Computed values

At the r²SCAN level, the (121) perovskite LaYO3 surface shows a surface energy of 1.1 J/m².
At the HSE06 level, the yttrium scandium sulfide YScS3 [Pnma, no. 62] shows a calculated least direct gap of 2.95 eV.
At the r²SCAN+U level, inverse spinel NiAl2O4 [Imma, no. 74] shows a volume of 9 Å³ per atom.
According to r²SCAN, marcasite-type OsTe2 has a density of 10.61 g/cm³, an energy above competing phases of -146 meV/atom and a cohesive energy of 4.37 eV/atom.
At the HSE06 level, the strontium niobium oxide SrNb2O6 [C2221, no. 20] shows a calculated band gap of 4.4 eV. In the lab, SrNb2O6 (P21/c) shows a band gap of 4.18 eV (powder, UV-vis diffuse reflectance absorption edge).
According to r²SCAN, Reuss's bound at 300 K, the lanthanum rhodium phosphide LaRhP [I41md, no. 109] has a Reuss bulk modulus at 300 K by r2SCAN of 118.8 GPa.
According to r²SCAN, the (01-11) surface plane of calcium zinc nitride CaZn2N2 [P-3m1, no. 164] has a surface energy of 1.2 J/m².
According to r²SCAN+U, the calcium tantalum molybdenum oxide Ca2TaMoO6 [P21/m, no. 11] has a volume of 12 Å³ per atom.
At the G0W0@r²SCAN level, Ti2ZnIn [P4/mmm] (start: r²SCAN) shows a lifetime of electrons at 2 eV by G0W0 of 3.5 fs, an inelastic mean free path of electrons at 2 eV by G0W0 of 1.1 nm, a lifetime of holes at 2 eV by G0W0 of 3.2 fs, an inelastic mean free path of holes at 2 eV by G0W0 of 1.8 nm and an inelastic mean free path of electrons at 5 eV by G0W0 of 0.6 nm.
According to HSE06, 2H-LiNbS2 has a volume of 16 Å³ per atom. As measured, it has a volume of 15.49 Å³/atom (diffraction).
According to HSE06, YBi2O4Br [P4/mmm] has a calculated band gap of 2.2 eV.
According to HSE06+D3, CsBrF6 [R-3] has a calculated least direct gap of 5.40 eV, a calculated band gap with spin-orbit coupling of 5.17 eV, a density of 3.75 g/cm³ and an energy above competing phases of -65 meV/atom.
At the HSE06 level, CsAg2NbSe4 [Ama2] shows a calculated band gap of 2.4 eV.
According to r²SCAN, the (101) surface plane of potassium tin oxide K4SnO4 [P-1, no. 2] has an ionization potential of 3.5 eV.
According to HSE06, Ba3Ti3O6(BO3)2 [P31m, no. 157] has a calculated least direct gap of 4.58 eV.
At the r²SCAN level, Fe4Zn [Fmmm] shows a bulk modulus of 152 GPa.